Ca3PCl3 perovskite by r²SCAN => formation energy per atom -2.30 eV per atom
CuFeP (P-62m), at 4 GPa by GGA-PBE => volume change -2.545 %
tetragonal tin dioxide (P42/nmc), keeping the ZrO2 lattice by AM05 => Hill-averaged shear modulus GH 46.84 GPa, isotropic Young's modulus in the Voigt–Reuss–Hill (VRH) scheme 130.8 GPa, elastic stiffness constant C11 310.1 GPa, elastic stiffness constant C12 264.0 GPa, elastic stiffness constant C13 103.0 GPa; vs experiment: unstrained SnO2 (P42/mnm): Young's modulus 262 GPa (single crystal, Voigt-Reuss-Hill average of ultrasonic elastic constants); unstrained SnO2 (cassiterite (rutile structure), P42/mnm): shear modulus 101.8 GPa (298 K, isotropic average)
MnFe2 (Cmmm) by GGA-PBE => formation energy per atom 0.07 eV per atom
YAlO3 (R32) by HSE => computed band gap 5.93 eV
tin selenide, sheet, +2.4% in-plane biaxial strain by DFT-LDA (remark: without LO-TO splitting) => highest phonon wavenumber at q = 0 (without LO–TO splitting) 206 cm-1
tetragonal Li3Al (I4/mmm) by GGA-PBEsol => formation energy per atom -0.07 eV per atom
tetragonal LaPdRuSn2 (I-4m2) by r²SCAN+rVV10 => DOS near EF (about ±0.2 eV) 0.639 states/eV per atom
orthorhombic Cs2PdBr3Cl (Amm2) by HSE => computed band gap 2.85 eV
Sr3ZrSn2O9 (Cmmm) by GGA-PBE => average electron effective mass 0.31 m₀
rhombohedral Ba3IrMn2O9 (R3m), under biaxial strain of -4.5% in the (0001) plane, other dimensions fixed by GGA-PBEsol => magnetization M 0.06 μ_B/atom
low quartz (silica), (0001) biaxial strain, ε = -1.5% by PBEsol+D3(BJ) => strain energy 1.871 meV atom⁻¹, mean in-plane stress σ∥ (positive = tensile) -1.368 GPa
orthorhombic ordered Hf0.25Zr0.75O2 (Pmm2), (001) biaxial strain, ε = -1% by GGA-PBEsol (remark: doubtful) => hole effective mass (harmonic mean over directions) 1.181 m₀
cubic cesium aluminate (Fd-3m) by GGA-PBE => cell volume per atom 17.3 Å3/atom; vs experiment: volume 16.60 Å³/atom (diffraction)
ordered W0.5Mo0.5Se2, sheet, uniaxial ε = +1.5% along the shortest lattice translation by GGA-PBE => hole effective mass (harmonic mean over directions) 0.522 m₀, strain energy 2.333 meV atom⁻¹, uniaxial stress as force per unit width (positive for tension) 1.551 N/m
TiMo (Cmmm), +2.4% shear strain between [100] and [010] by PET-MAD-S 1.6 (machine-learned potential) => min. optical phonon freq. at Γ (imag. as negative) 171.1 cm-1
trigonal Ge2ScGaS5 (P3m1), P = 6 GPa by rev-vdW-DF2 => cell parameter a 3.621 angstrom, unit-cell edge length c 14.41 angstrom, density 4.264 g/cm³, nearest-neighbor distance averaged over all atoms 2.502 angstrom, shortest Sc–neighbor distance in the first coordination shell 2.451 angstrom, longest Sc–X distance (X = first-shell neighbor) 2.652 angstrom
orthorhombic WNbSi4 (Cmmm) by WC (remark: doubtful: it includes the strain energy of another functional's geometry) => formation energy per atom -0.47 eV per atom
vacancy-ordered double perovskite Cs2PtCl6 (Fm-3m), +1% uniaxial strain along [111], other dimensions held by GGA-PBEsol => hole effective mass (harmonic mean over directions) 3.321 m₀, strain energy 0.068 meV atom⁻¹, σ (uniaxial, tension positive) 0.212 GPa
zinc-blende cadmium sulfide (F-43m), (110) biaxial strain, ε = -1.5% by Stillinger-Weber (force field) => strain energy 4.764 meV atom⁻¹, mean in-plane stress σ∥ (positive = tensile) -2.080 GPa
trigonal HfTaSSe3 (P3m1) by GGA-PBE (remark: doubtful: it includes the strain energy of another functional's geometry) => formation energy per atom -1.11 eV per atom
trigonal Rb4GaTaF12 (P-3m1) by GGA-PBEsol => Hill-averaged shear modulus GH 5.09 GPa, isotropic Young's modulus in the Voigt–Reuss–Hill (VRH) scheme 13.62 GPa, elastic stiffness constant C11 39.62 GPa, elastic stiffness constant C12 13.64 GPa, elastic stiffness constant C13 6.87 GPa
orthorhombic ordered LiTa0.5Nb0.5O3 (Pmm2) by WC (remark: doubtful) => average electron effective mass 0.48 m₀
monoclinic YAlN2 (C2/m) by GGA-PBE => static dielectric constant 13.3